Calculated properties

GGA-PBEsol gives monoclinic lithium iron(III) diphosphate (LiFeP2O7) (P21, no. 4) ((001) biaxial strain, ε = +1.5%) a largest spin moment on one atom of 4.069 μB, an energy relative to the unstrained cell of 1.349 meV/atom and a mean in-plane stress, positive in tension of 1.606 GPa. In experiments on unstrained LiFeP2O7 (P21), the ordered moment is 4.6 μB (for Fe, at 1.5 K).

HSE predicts that a 2D sheet of chromium(III) oxide chloride (CrOCl) has a largest spin moment on one atom of 2.900 μB.

PBEsol+U predicts that CsKMnF6 (F-43m) has a largest spin moment on one atom of 2.521 μB.

PBE+U predicts that orthorhombic sodium nickel dioxide (NaNiO2) (Cmcm, no. 63) (ferromagnetic) has a largest spin moment on one atom of 1.203 μB. In the lab, NaNiO2 (monoclinic Jahn-Teller distorted layered structure, C2/m) shows an ordered moment of 1 μB (powder, for Ni, neutron diffraction).

GGA-PBEsol gives tetragonal cerium gold antimonide CeAuSb2 (P4/nmm, no. 129) a largest spin moment on one atom of 0.465 μB. Measurements on it find an ordered moment of 1.8 μB (for Ce, give or take 0.2, the amplitude of a sinusoidal spin-density wave, at 2 K, by neutron diffraction, on a single crystal).

GGA-PBE predicts that monoclinic iron platinum germanide FePtGe2 (P21, no. 4) ((001) biaxial strain, ε = +2.4%) has a largest spin moment on one atom of 1.710 μB, an energy relative to the unstrained cell of 5.559 meV/atom and a mean in-plane stress, positive in tension of 2.269 GPa.

r²SCAN predicts that monoclinic F6 Fe3 Li1 O2 (P21/c, no. 14) has a largest spin moment on one atom of 4.170 μB.

GGA-PBEsol gives Ba2VNbO6 (P4/mmm) (-1.5% uniaxial strain along [001]) (remark: doubtful) a largest spin moment on one atom of 1.313 μB.

HSE predicts that monoclinic strontium hafnium ruthenium oxide Sr2HfRuO6 (C2/m, no. 12) ((001) biaxial strain, ε = +4.5%) has a largest spin moment on one atom of 1.591 μB.

PW91 gives tetragonal barium lanthanum manganese oxide Ba2La2MnO6 (I4/mmm, no. 139) a largest spin moment on one atom of 3.658 μB.

PBE+U gives tetragonal lanthanum thallium vanadium oxide La2Tl2V3O10 (I4/mmm, no. 139) a largest spin moment on one atom of 1.010 μB.

PBE+U predicts that triclinic Ge2 Mn1 O7 Rb4 (P-1, no. 2) has a largest spin moment on one atom of 4.570 μB.